formula  space group  case  theory  cell volume per atom [A^3/atom]  experimental value
Dy3Mn2Si3  Cmcm  -  r²SCAN  19.6  -
BaSnSb2S6  P-31c  -  r²SCAN  27.2  -
Al4GeO8  P21/c  -  HSE  8.6  -
Ca3SnO4  P21/m  -  r²SCAN  14.7  -
ScIn2N3  I4/mmm  -  r²SCAN  12.2  -
ZrWMoO7  P-1  -  r2SCAN+rVV10  11.8  -
Ta5AuC4  P63/mmc  -  r²SCAN  12.6  -
Sc3InSe4  Cmmm  -  r2SCAN+rVV10  22.3  -
NbMn2Rh3  P-6m2  -  r²SCAN  14.6  -
Y2CoSnO6  P31m  -  r2SCAN+U+rVV10  13.4  -
β-beryllium monoxide  -  -  r²SCAN  7.1  volume 6.97 Å³/atom (diffraction)
SrCdAlF7  Pccn  -  r²SCAN  12.5  -
SrLa2O4  I4/mmm  -  r²SCAN  18.4  -
FeBSe3  P-1  -  r2SCAN+rVV10  25.2  -
InTa2N2  P3m1  -  r²SCAN  13.6  -
FeRe3O12  P63/m  -  r2SCAN+U  20.5  -
SiTeO5  Pnma  -  r2SCAN+rVV10  11.5  -
AlMo(BO3)2  R-3  -  r2SCAN+U  9.0  -
ScAlSe3  Pnma  no spin  r2SCAN+rVV10  24.1  -
ErMo3  P21/c  -  r²SCAN  19.0  -
Mo4RhB4  C2/m  -  r²SCAN  10.7  -
AgHg2InTe4  Pmn21  -  r2SCAN+rVV10  34.1  -
Mo2ReO8  C2/m  -  r2SCAN+U  15.2  -
Sc7N  P21  -  r²SCAN  21.7  -
Be2Si  Fm-3m  -  r²SCAN  12.3  -
CaMn3Si2  P6/mmm  -  r²SCAN  16.4  -
Bi2Mo2O7  Cc  -  r2SCAN+U  13.7  -
CoSn2O2F3  Pc  -  r2SCAN+U+rVV10  14.3  -
Sc2HfSi  C2/m  -  r²SCAN  21.2  -
In2N  P-3m1  -  r²SCAN  17.2  -
Sc3C4  P4/mmm  -  r²SCAN  12.1  -
barium sulphate  P42/mcm  -  r²SCAN  17.0  BaSO4 (Pnma): volume 14.44 Å³/atom (293 K, diffraction)